Computed values

r2SCAN meta-GGA run on Cu5S4 in I-42m finished: lightness in the CIE L*a*b* color space = 47, redness (a*) = 54, CIELAB b* = -6, chroma C* = 55
r2SCAN meta-GGA run on BaZrSi3O9 in P-6c2 finished: number of electrons in occupied 2p states per O atom = 5.1, normalized first moment of the occupied O 2p projected density of states about the VBM = -2.45 eV
r²SCAN+rVV10 run on BaTl2Sb in P4mm, No. 99 finished: reflectivity for light of wavelength 450 nm = 58 %, reflectivity for light of wavelength 550 nm = 49 %, reflectivity for light of wavelength 633 nm = 49 %, reflectivity for light of wavelength 650 nm = 48 %
HSE06 hybrid DFT run on MgTa2O6 (magnesium tantalate) in P42/mnm, No. 136 finished: calculated energy gap = 4.44 eV [observed: band gap 4.28 eV (absorption edge in optical transmission)]
r2SCAN meta-GGA run on Ba2Pd3AuGe4 in P-4m2 finished: bulk modulus B0 = 79 GPa
r²SCAN + SOC run on C16H34N6O4S2 in P-1 finished: bandgap (r2SCAN, SOC included) = 3.34 eV
r2SCAN meta-GGA run on Sn6NbOF15 in Cc finished: average net Bader charge per Sn atom = 1.62 e, average net Bader charge per Nb atom = 3.02 e, average net Bader charge per O atom = -1.11 e, average net Bader charge per F atom = -0.78 e
r2SCAN meta-GGA run on Ba2SrPt in Pnna, No. 52 finished: number of electrons in occupied 5p states per Ba atom = 6.0, barycentre of the filled part of the Ba 5p band referenced to the Fermi energy = -14.41 eV, number of electrons in occupied 5d states per Pt atom = 9.5, barycentre of the filled part of the Pt 5d band referenced to the Fermi energy = -3.10 eV
r2SCAN meta-GGA run on Zr2CBi in R-3m, No. 166 finished: barycentre of the filled part of the Bi 6p band referenced to the Fermi energy = -3.41 eV
r2SCAN meta-GGA run on Zr2CO in R-3m, No. 166 finished: average net Bader charge per Zr atom = 1.88 e, average net Bader charge per C atom = -2.24 e, average net Bader charge per O atom = -1.52 e
r2SCAN meta-GGA run on La2Ni2Al in Cmmm, No. 65 finished: average volume per atom = 21.8 Å³/atom
r2SCAN meta-GGA run on Mg8IrGa2 in C2/m finished: interband part of Im ε(ω) at a photon energy of 0.5 eV = 68, interband part of Im ε(ω) at a photon energy of 0.75 eV = 42, interband part of Im ε(ω) at a photon energy of 1 eV = 28, interband part of Im ε(ω) at a photon energy of 1.25 eV = 27, interband part of Im ε(ω) at a photon energy of 1.5 eV = 34, interband part of Im ε(ω) at a photon energy of 2 eV = 27
HSE06 hybrid DFT run on Mg2NiTa2O8 in C2/c, No. 15 finished: calculated minimum direct band gap = 5.30 eV, calculated fundamental gap including spin–orbit effects = 4.91 eV
r2SCAN meta-GGA run on AgGeSbO5 in C2/c, No. 15 finished: ⟨V_Bader⟩(Ag) = 18.0 Å^3, ⟨V_Bader⟩(Ge) = 7.7 Å^3, ⟨V_Bader⟩(Sb) = 8.7 Å^3, ⟨V_Bader⟩(O) = 13.5 Å^3
r2SCAN meta-GGA run on Tb2Mn3Cu9P7 in P-6 finished: real part ε1 of the complex permittivity for 633 nm light = 10, Im(ε) at 633 nm = 21
r²SCAN+U run on ErFeO3 orthoferrite finished: Pugh's ratio B/G = 2.14, longitudinal wave velocity = 6.30 km s⁻¹, sound velocity vT (shear mode) = 3.38 km s⁻¹, average sound speed v_avg = 3.78 km s⁻¹, Debye temperature (ΘD) = 504 K, amorphous limit of the lattice thermal conductivity = 1.5 W/(m·K)
r²SCAN+rVV10 run on AuAlS2 in Pccm, No. 49 finished: second-order elastic constant C11 = 22.3 GPa, second-order elastic constant C12 = 29.3 GPa, second-order elastic constant C13 = 12.8 GPa, second-order elastic constant C22 = 96.2 GPa, second-order elastic constant C23 = 16.1 GPa, second-order elastic constant C33 = 110 GPa
r2SCAN meta-GGA run on MgZr4Co5 in P4/mmm finished: Drude plasma energy ħΩ_p = 3.21 eV, √⟨v_F²⟩ = 3.44 ×10⁵ m/s, λ × ρ0 = 19.1 ×10⁻¹⁶ Ω m², minimum unscreened plasma frequency = 2.01 eV, maximum plasma energy ħω_p = 3.66 eV, ρλ along the most favorable axis = 14.7 ×10⁻¹⁶ Ω m²
r²SCAN+U run on Eu3InO in Pm-3m finished: mean atomic spin moment of europium including its induced spin density = 7.32 μB
r2SCAN meta-GGA run on RbScCr2O8 in P-3m1, No. 164 finished: average net Bader charge per Rb atom = 0.91 e, average net Bader charge per Sc atom = 2.19 e, average net Bader charge per Cr atom = 2.22 e, average net Bader charge per O atom = -0.94 e
r2SCAN meta-GGA run on SrNiSnAs in Cmcm, No. 63 finished: interband part of Im ε(ω) at a photon energy of 0.5 eV = 38, interband part of Im ε(ω) at a photon energy of 0.75 eV = 35, interband part of Im ε(ω) at a photon energy of 1 eV = 33, interband part of Im ε(ω) at a photon energy of 1.25 eV = 18, interband part of Im ε(ω) at a photon energy of 1.5 eV = 18, interband part of Im ε(ω) at a photon energy of 2 eV = 15
r2SCAN meta-GGA run on Gd2ReO5 in P4/n, No. 85 finished: mean atomic spin moment of gadolinium including its induced spin density = 7 μB
HSE06 hybrid DFT run on K2FeBr4 in P-1, No. 2 finished: maximum absolute site-projected moment within Fe spheres = 3.53 μB
r2SCAN meta-GGA run on WPd9Zn2 in P4/mmm, No. 123 finished: second-order elastic constant C11 = 244 GPa, second-order elastic constant C12 = 166 GPa, second-order elastic constant C13 = 153 GPa, second-order elastic constant C33 = 229 GPa, second-order elastic constant C44 = 91.8 GPa, second-order elastic constant C66 = 98.3 GPa
r²SCAN+rVV10 run on C10H13Cl3S2Se in P-1 finished: number of electrons in occupied 2p states per C atom = 3.1, number of electrons in occupied 1s states per H atom = 0.6, normalized first moment of the occupied H 1s projected density of states about the VBM = -6.11 eV, number of electrons in occupied 4p states per Se atom = 3.7, number of electrons in occupied 3p states per S atom = 3.8, number of electrons in occupied 3p states per Cl atom = 5.4
r²SCAN+rVV10 run on PuCl4F in I4/m finished: bulk modulus B0 = 16 GPa
r2SCAN meta-GGA run on CaMg6In4 in P-6m2, No. 187 finished: second-order elastic constant C11 = 56.5 GPa, second-order elastic constant C12 = 39.2 GPa, second-order elastic constant C13 = 28.1 GPa, second-order elastic constant C33 = 74.3 GPa, second-order elastic constant C44 = 23.3 GPa
r2SCAN meta-GGA run on ScFeC2 in P4/nmm, No. 129 finished: number of electrons in occupied 3d states per Sc atom = 1.8, barycentre of the filled part of the Sc 3d band referenced to the Fermi energy = -3.27 eV, number of electrons in occupied 3d states per Fe atom = 6.7, barycentre of the filled part of the Fe 3d band referenced to the Fermi energy = -2.65 eV, number of electrons in occupied 2p states per C atom = 3.3, barycentre of the filled part of the C 2p band referenced to the Fermi energy = -5.12 eV
r2SCAN meta-GGA run on Zr4RhPt in I422, No. 97 finished: second-order elastic constant C11 = 186 GPa, second-order elastic constant C12 = 158 GPa, second-order elastic constant C13 = 93.0 GPa, second-order elastic constant C33 = 206 GPa, second-order elastic constant C44 = 17.4 GPa, second-order elastic constant C66 = 16.3 GPa
r2SCAN meta-GGA run on orthorhombic lithium orthothiostannate finished: electric field gradient Vzz at Sn = 4.51 ×10²¹ V/m², EFG asymmetry parameter η at the Sn site = 0.17
r²SCAN+rVV10 run on CuSiF6·4H2O in P21/c, No. 14 finished: valence-band separation Ev1 − Ev2 within the VBM spin channel = 0.00 eV, E_VBM − E_VBM(opposite spin) = 0.46 eV
r²SCAN+rVV10 run on K3Ga2Sb2 in Immm finished: lightness in the CIE L*a*b* color space = 62, redness (a*) = 1, CIELAB b* = -1, chroma C* = 2